{"compound": "CaMnSiO5", "space_group": "C2/c", "method": "PBE+U", "net magnetic moment μ [μB per atom]": 0.38}
{"compound": "Pb2Cd2CuAu", "space_group": "No. 22", "system": "+3% uniaxial strain along [001]", "method": "PBEsol", "near-Fermi-level density of states (DOS, window half-width ≈ 0.2 eV) [states/eV per atom]": 0.362}
{"compound": "Mn3Si", "space_group": "No. 221", "method": "PET-OMat-S (machine-learned potential)", "lowest q = 0 optical phonon frequency ν_opt (minus sign if imaginary) [1/cm]": 239.5}
{"compound": "Ni3CoSi4", "space_group": "No. 146", "method": "r²SCAN+rVV10", "near-Fermi-level density of states (DOS, window half-width ≈ 0.2 eV) [states/eV per atom]": 0.233}
{"compound": "ordered Hf0.25Zr0.5Ti0.25O2", "space_group": "No. 21", "system": "+1.6% uniaxial strain along [001], other dimensions held", "method": "PBEsol", "remark": "without LO-TO splitting", "maximum zone-center phonon frequency (no LO-TO splitting) [1/cm]": 787}
{"compound": "NiPS3", "space_group": "No. 12", "system": "+3% uniaxial strain along [100], other dimensions held", "method": "vdW-DF-cx", "remark": "not the ground state", "near-Fermi-level density of states (DOS, window half-width ≈ 0.2 eV) [states/eV per atom]": 0.607, "spin polarisation of the electronic states near the Fermi level [%]": 6.18, "maximum spin magnetic moment on a single atom [Bohr magnetons]": 0.892, "observed": "unstrained NiPS3 (monoclinic layered honeycomb, C2/m): ordered moment = 1.05 μB (for Ni, quoted from earlier experiment)"}
{"compound": "ordered Si0.5Ge0.5", "space_group": "No. 187", "system": "on the lattice of SiSn", "method": "PBE", "average nearest-neighbor distance [Å]": 2.596, "mean distance between the germanium site and the 4 closest atoms [Å]": 2.646}
{"compound": "RuFeO2F2", "space_group": "C2/c", "method": "PBE+U", "mean atomic volume [A^3/atom]": 14.4}
{"compound": "cubic BaTiO3", "space_group": "Pm-3m", "system": "+1% uniaxial strain along [110]", "method": "r2SCAN", "hole effective mass mh* harmonically averaged over directions [m_0]": 1.127}
{"compound": "SnGe2S3", "space_group": "No. 8", "method": "LDA", "bulk modulus [GPa]": 49}
{"compound": "Al2BiLaO6", "space_group": "No. 121", "method": "PBE", "mean atomic volume [A^3/atom]": 11.1}
{"compound": "PbSrO2", "space_group": "No. 28", "system": "on the lattice of BaPbO2", "method": "PBEsol", "average nearest-neighbor distance [Å]": 2.345, "mean distance between the strontium site and the 6 closest atoms [Å]": 2.711}
{"compound": "Pd4ZrCaSb2", "space_group": "No. 166", "system": "at 2 GPa", "method": "PBE", "near-Fermi-level density of states (DOS, window half-width ≈ 0.2 eV) [states/eV per atom]": 0.243}
{"compound": "NbVN2", "space_group": "Pmm2", "system": "-1.5% uniaxial strain along [100]", "method": "PBE", "near-Fermi-level density of states (DOS, window half-width ≈ 0.4 eV) [states/eV per atom]": 0.181}
{"compound": "Ruddlesden–Popper Nb2SrLi2O7", "space_group": "No. 63", "system": "-1.5% uniaxial strain along [010]", "method": "PET-MAD-S 1.6 (machine-learned potential)", "mean atomic volume [A^3/atom]": 11.6, "observed": "unstrained Nb2SrLi2O7 (Cmcm): volume = 11.74 Å³/atom (diffraction)"}
{"compound": "InAg5PO6", "space_group": "No. 149", "method": "LDA", "formation enthalpy [eV/atom]": -1.03}
{"compound": "SnZr2Hf2S10", "space_group": "No. 164", "system": "+1.5% biaxial strain in the (0001) plane, other dimensions held", "method": "r²SCAN+rVV10", "hole effective mass mh* harmonically averaged over directions [m_0]": 0.722}
{"compound": "Li2CdZnF6", "space_group": "R3", "system": "-1.5% biaxial strain in the (11-20) plane", "method": "HSE06@PBE", "computed band gap [eV]": 6.31}
{"compound": "GeC2O6", "space_group": "No. 21", "method": "SevenNet-0 (machine-learned potential)", "lowest q = 0 optical phonon frequency ν_opt (minus sign if imaginary) [1/cm]": -223.5}
{"compound": "NiIn4", "space_group": "Ccce", "system": "-1% biaxial strain in the (001) plane", "method": "PBE", "computed band gap [eV]": 0.00}
{"compound": "Mo4YN5", "space_group": "No. 123", "system": "+3% uniaxial strain along [001]", "method": "PBEsol", "mean atomic volume [A^3/atom]": 17.7}
{"compound": "Ti3Ta3Al2C4", "space_group": "P-3m1", "method": "PBE", "unit-cell edge length a [Å]": 3.097, "unit-cell parameter c [Å]": 18.93, "crystal density [g/cm3]": 8.324, "average nearest-neighbor distance [Å]": 2.272, "minimum first-shell distance around C [Å]": 2.087, "maximum first-shell bond length around carbon [Å]": 2.225}
{"compound": "ordered InP0.5As0.5", "space_group": "No. 8", "method": "r2SCAN", "unit-cell edge length a [Å]": 18.49, "unit-cell edge length b [Å]": 4.249, "unit-cell parameter c [Å]": 8.500, "crystal density [g/cm3]": 5.143, "average nearest-neighbor distance [Å]": 2.587, "interaxial angle β in the conventional cell [degrees]": 103.3}
{"compound": "β-Nb3Br8", "system": "+2% biaxial strain in the (0001) plane", "method": "PBE+D3(BJ)", "total energy per atom referenced to zero strain [meV atom⁻¹]": 6.964, "average of the two in-plane principal stresses (tension taken as positive) [GPa]": 2.240}
{"compound": "TiCuBaO4", "space_group": "No. 107", "system": "at 4 GPa", "method": "MACE-MPA-0 (machine-learned potential)", "mean atomic volume [A^3/atom]": 12.8}
{"compound": "ordered Hf0.75Zr0.25O2", "space_group": "No. 115", "system": "+0.8% biaxial strain in the (100) plane", "method": "PBEsol", "computed minimum direct energy gap [eV]": 4.266}
{"compound": "tetragonal zircon VBiO4", "system": "+2.4% biaxial strain in the (001) plane, other dimensions held", "method": "MACE-MPA-0 (machine-learned potential)", "total energy per atom referenced to zero strain [meV atom⁻¹]": 9.902, "average of the two in-plane principal stresses (tension taken as positive) [GPa]": 4.029}
{"compound": "SiGe11", "space_group": "No. 156", "method": "PET-OMAD-S (machine-learned potential)", "C44 [GPa]": 37.78, "νH": 0.236, "Vickers hardness (empirical model) [GPa]": 6.526, "longitudinal sound velocity vl (polycrystalline) [km s⁻¹]": 4.960, "transverse acoustic velocity vT in polycrystalline form [km s⁻¹]": 2.914, "elastic Debye temperature θD [K]": 340.7}
{"compound": "Sc2SnTe4", "system": "two-dimensional structure", "method": "LDA", "conduction band minimum below the vacuum level [eV]": 4.78}
{"compound": "ordered Ge0.5SiSn0.5C", "space_group": "No. 44", "system": "at 3 GPa", "method": "r2SCAN", "near-Fermi-level density of states (DOS, window half-width ≈ 0.2 eV) [states/eV per atom]": 0.236}
{"compound": "InBr", "system": "two-dimensional structure", "method": "r2SCAN", "hole effective mass mh* harmonically averaged over directions [m_0]": 0.730, "in-plane ⟨Y2D⟩ [N/m]": 11.08}
{"compound": "AlKF4", "space_group": "No. 119", "method": "r2SCAN", "formation enthalpy [eV/atom]": -3.53}